Computed values

formula & space group & case & theory & remark & result & lab value \\
\hline
β-gallium oxide & #12 & fluorine replacing oxygen, charge state +1, at the O site coordinated by 3 Ga at 1.84–1.94 Å & r2SCAN meta-GGA & - & Bader charge on a single Ga atom at 1.9 Å from the defect centre 1.94 e; Ga Bader charge averaged over 2 atoms located 2.2 Å from the center of the defect 2.00 e; Bader charge on a single O atom at 2.7 Å from the defect centre -1.30 e; O Bader charge averaged over 2 atoms located 2.8 Å from the center of the defect -1.29 e; O Bader charge averaged over 4 atoms located 2.9 Å from the center of the defect -1.29 e; O Bader charge averaged over 4 atoms located 3.0 Å from the center of the defect -1.29 e & - \\
α-In2Se3 monolayer & - & at +4% biaxial strain, in a form that is polar, but stacked as AbBaC, on the polar form's lattice & DFT-LDA & not checked against measurements & ΔE relative to the polar phase 4.98 meV per 5-atom cell & - \\
a free-standing (011) film of 8 cation layers cut from polar orthorhombic (Pca21) HfO2 & - & polar axis c, with 1 × (F⁻ added on the positive face and O replaced by F on the negative face) per 37 Å² cell & LDA on r2SCAN+rVV10 geometries & not checked against measurements & surface energy γ (mean of both faces, relative to the crystal and free HF and H2O at 0 K) 1.14 J/m²; ΔE vs. bulk m-phase (P21/c) and free HF and H2O at 0 K 378.8 meV per cation; parent bulk phase energy with the monoclinic (P21/c) bulk set to zero 48.6 meV per cation; vacuum level difference between the polar faces (positive minus negative) 1.90 eV & - \\
low-density non-crystalline InGaZnO4 (mass density 5.24 g/cm³) & - & O atom (neighbours Ga at 1.88 Å (which has 4 O), Zn at 1.92 Å (4 O), Ga at 1.94 Å (4 O), Ga at 2.34 Å (5 O); 2.44 Å from the defect) at an O vacancy holding two H (charge +1; as two H on metals; the missing O was bonded to 2 In and 2 Zn; nearest metals In at 2.0 Å, In at 2.2 Å, Zn at 2.2 Å, Zn at 2.3 Å and Ga at 3.4 Å) & HSE06 on r2SCAN geometries & a learned potential made the glass; this form is never the stable one in HSE06 & Ns↑ − Ns↓ in the atom's PAW sphere 0.003 electrons; spin-up minus spin-down p occupancy of the atom's PAW sphere 0.088 electrons & - \\
fcc Ir(111) / Al-terminated θ-CuAl2(110) junction & - & stacking listed from the bottom, 3:1 coincidence supercell, up to 2% strain, close-packed rows aligned & PBEsol+SOC + Landauer transport & the same calculation in r2SCAN missed its lab check on sharp joins of pure metals; an idealized interface & ASR (area-specific resistance) 1.61 fΩ m²; R̄ (incident from bottom Ir) 76.6 %; average electron reflection probability on incidence from the upper CuAl2 55.1 %; G/A (Landauer) 0.4095 ×10¹⁵ S/m² & - \\
one C dopant at a first-layer Pd lattice site of the Pd(100) slab & - & off-site relaxation of C & RPBE on rescaled rev-vdW-DF2 geometries & the same calculation in rev-vdW-DF2 missed its lab check on pure metals & reaction energy for C substitution on the Pd site, consuming CH4(g) and producing 2 H2(g) and Pd(s) 1.95 eV; seg. energy (ref. like site at depth 3.9 Å, negative favors this site) -0.57 eV & - \\
amorphous Ga-Zn oxide (Ga:Zn = 1:1) & - & O atom (of a hydroxyl; neighbours Ga at 1.97 Å (which has 5 O), Zn at 2.04 Å (5 O); H at 0.974 Å; 0.97 Å from the defect) at interstitial H (charge -1; as a hydroxyl; nearest metals Ga at 2.4 Å, Zn at 2.4 Å, Ga at 2.7 Å, Ga at 2.8 Å and Ga at 2.8 Å) & LAK ΔSCF on r2SCAN geometries & a learned potential made the glass; metals trap two of the electrons, and in HSE06 such forms are almost never as stable as charge +1; includes a lasting rearrangement of the glass; without the cell's charged background, about 0.2 eV higher per unit of positive charge & ΔBE(O 1s) relative to the O mean in the defect-free film 0.80 eV & - \\
O at the Σ5(001) twist GB in fcc Cu & - & number of solute atoms per unit GB area = 1.56 nm⁻² & RPBE & the same calculation in r2SCAN missed its lab check & impurity segregation energy at its preferred segregation site, relative to its preferred site in bulk copper (negative if bound) -0.72 eV & - \\
isolated system of one neutral arsenic atom and one neutral cadmium atom & - & energy: CM frame, scattering: classical, potential: repulsive part, state: lowest found & scalar-relativistic Hartree-Fock & not checked against measurements & cross section for momentum transfer at an energy of 100 eV 4.59 Å²; cross section for momentum transfer at an energy of 300 eV 2.95 Å²; cross section for momentum transfer at an energy of 1000 eV 1.63 Å²; cross section for momentum transfer at an energy of 3000 eV 0.853 Å² & - \\
the aqueous reaction HF + Ge(OH)(GeH3)2(SiH3) → GeH4 + GeF(OH)(GeH3)(SiH3) & - & undissociated molecules at 1 mol/L in pure water, no explicit solvent & ωB97M-V/C-PCM//B3LYP-D4 & checked against only a few measurements & G(products) − G(reactants) at 25 °C -42.3 kJ mol⁻¹ & - \\
zinc-blende gallium phosphide & - & oxygen replacing phosphorus, spin state with total moment 0 μB for defect charge +1 and 1 μB for defect charge 0 & HSE06 hybrid DFT & this level is far from its measurements; such values missed their lab check & structural relaxation energy of the q = +1 state from the atomic positions of the q = 0 state 0.43 eV; SHR in charge state +1, from the geometry of charge state 0 26; effective phonon energy at charge +1, +1/0 configuration coordinate 16 meV; structural relaxation energy of the q = 0 state from the atomic positions of the q = +1 state 0.30 eV; SHR in charge state 0, from the geometry of charge state +1 19; effective phonon energy at charge 0, +1/0 configuration coordinate 15 meV & - \\
a 4-atom Zn cluster on W(110) & - & lowest heaped or upright form & r2SCAN+rVV10 & - & shortest Zn-Zn distance in the cluster 2.46 Å; nearest-neighbour distance to surface W 2.62 Å; cluster net charge from Bader analysis -0.23 e; cluster net spin magnetic moment from Hirshfeld analysis 0.0 μB; metal–support adhesion energy of the whole cluster, with the free cluster held in its adsorbed shape (positive if bound) 6.18 eV & - \\
3C-SiC & F-43m & Al on C's site, charge +1, 2 unpaired electrons, no free-carrier scattering, 1e20 defects/cm³ & PBEsol (partly with r2SCAN force constants) + T-matrix and Boltzmann transport & the same calculation in r2SCAN missed its lab check on dopants that give free carriers; the defect's scattering is probably a little low; leaves out scattering by the defect's spin or reorientation; rough, as its electronic state depends on the k-points; sensitive to a small gap between the defect's levels & mean inverse phonon lifetime at 2 THz from defect-induced force-constant changes alone 0.93 ns⁻¹; mean inverse phonon lifetime at 3 THz from defect-induced force-constant changes alone 6.6 ns⁻¹; mean inverse phonon lifetime at 4 THz from defect-induced force-constant changes alone 42 ns⁻¹; mean inverse phonon lifetime at 6 THz from defect-induced force-constant changes alone 320 ns⁻¹; mean inverse phonon lifetime at 8 THz from defect-induced force-constant changes alone 210 ns⁻¹; mean inverse phonon lifetime at 12 THz from defect-induced force-constant changes alone 140 ns⁻¹ & - \\
reaction SiCl2N(C(CH3)(NCH3))(CH3)* → SiClN(C(CH3)(NCH3))(CH3)* + Cl* on Sc/Si-terminated ScSi(010) (axes c < a < b) & - & - & rev-vdW-DF2 & not checked against measurements; the program warned about an electronic state & energy of reaction with all species adsorbed separately -1.10 eV & - \\
the gas-phase reaction MoCpMe(CO)3 + NH3 → MoMe(NH2)(CO)3 + CpH & - & - & PBE0-D3(BJ) & not checked against measurements; the saddle lies below the separated products; the barrier from the reactants' complex may be much higher & single-step enthalpy of the transition state relative to separated reactants at 298 K 197.7 kJ mol⁻¹; activation entropy at 298 K and 1 bar for a single step, relative to separated reactants -139 J/(mol K) & - \\
Ru(0001)-p(2×2)-O (θ = 1/4, hcp sites) & - & surface Ru atom (bonded to H and 9 Ru, and to Si of the adsorbate; 1.1 Å below the adsorbate-free surface's top heavy atom) beside reacted SiH2I2 (split into HISi (on O and Ru), H (on Ru) and I (on Ru)), coverage = 0.99/nm2 & PBEsol ΔSCF on r2SCAN+rVV10 geometries & its lab check passed, but had no case like this; other products may be lower & Ru 3d5/2 core-electron binding energy (CEBE) from EF on a scale anchored to one measured line 279.70 eV; Ru 3d5/2 binding energy shift relative to the substrate peak -0.29 eV & - \\
Si(NH2)3(N(CH3)(SiH3)) + H2O → SiH3(NHCH3) + Si(OH)(NH2)3 (in water) & - & 1 mol dm⁻³ in pure water, undissociated forms, no explicit solvent & LC-ωPBE-D3(BJ)/SMD//B3LYP-D4 & checked against only a few measurements & G(products) − G(reactants) at 25 °C -44.5 kJ mol⁻¹ & - \\
gas-phase reaction CH2CHCHCH2 → CH2CHCCH2 + H & - & - & r2SCAN+rVV10//PBE0-D3(BJ) & - & ΔH_rxn at 298 K 389.4 kJ mol⁻¹ & - \\
L10 AuCu & #123 & - & r2SCAN meta-GGA & the lattice has imaginary phonons at 295 K in one or more functionals & unit cell dimension a 2.8636 Å; unit cell dimension c 3.5432 Å & a = 2.8, c = 3.67 Å (X-ray diffraction) \\
amorphous In-Ga-Zn oxide (In:Ga:Zn = 3:1:1) & - & Zn atom (bonded to 4 O; 2.91 Å from the defect) at interstitial H (charge +1; as a hydroxyl; nearest metals In at 2.6 Å, Zn at 2.7 Å, In at 2.7 Å, Ga at 2.7 Å and In at 2.8 Å) & HSE06 on r2SCAN geometries & such values missed their lab check; a learned potential made the glass; the sign means little, as η is near 1 & nuclear quadrupole coupling constant C_Q of ⁶⁷Zn -16.4 MHz & - \\
gaseous ZrBr2 & - & name: zirconium dibromide & binary-encounter-Bethe (BEB) theory on Hartree-Fock orbitals with an ωB97M-V threshold & not checked against measurements; its ionization threshold is unsure; Hartree-Fock's electronic state may differ from DFT's & total cross section for ionization by electron impact at 8 eV 0.107 Å²; total cross section for ionization by electron impact at 10 eV 0.477 Å²; total cross section for ionization by electron impact at 12 eV 1.15 Å²; total cross section for ionization by electron impact at 15 eV 3.66 Å²; total cross section for ionization by electron impact at 20 eV 7.05 Å²; total cross section for ionization by electron impact at 30 eV 10.6 Å² & - \\
cobalt disilicide & #225 & diffusion of interstitial nickel & r2SCAN meta-GGA & - & Q_Bader(Ni), lowest-energy state -1.14 e; magnetic moment of Ni in the lowest-energy state 0.0 μB; defect relaxation volume in the ground state 3.4 Å³; d_min(Ni-Si) in the lowest-energy configuration 2.32 Å & - \\
amorphous In-Ga-Zn oxide (In:Ga:Zn = 2:1:2) & - & O atom (bonded to 2 Ga and 2 Zn; 2.98 Å from the defect) at an O vacancy holding one H (charge -1; as H on metal; the missing O was bonded to 3 In and 1 Ga; nearest metals Ga at 1.6 Å, In at 2.2 Å, In at 2.4 Å, In at 2.5 Å and Ga at 3.4 Å) & HSE06 on r2SCAN geometries & such values missed their lab check; a learned potential made the glass; the structure isn't a minimum in HSE06; it may ionize in a larger cell; metals trap two of the electrons, and in HSE06 such forms are almost never as stable as charge +1 & C_Q(¹⁷O) 2.49 MHz & - \\
La replacing Al at the 180° (10-10) DW in wurtzite-phase AlN & - & zigzag IDB*, defect charge 0 e, 1 defect/93 Å² of domain wall & r2SCAN on r2SCAN+rVV10 geometries & not checked against measurements; a deeper place may be missing & defect–wall interaction energy, with attraction counted as positive 0.055 eV & - \\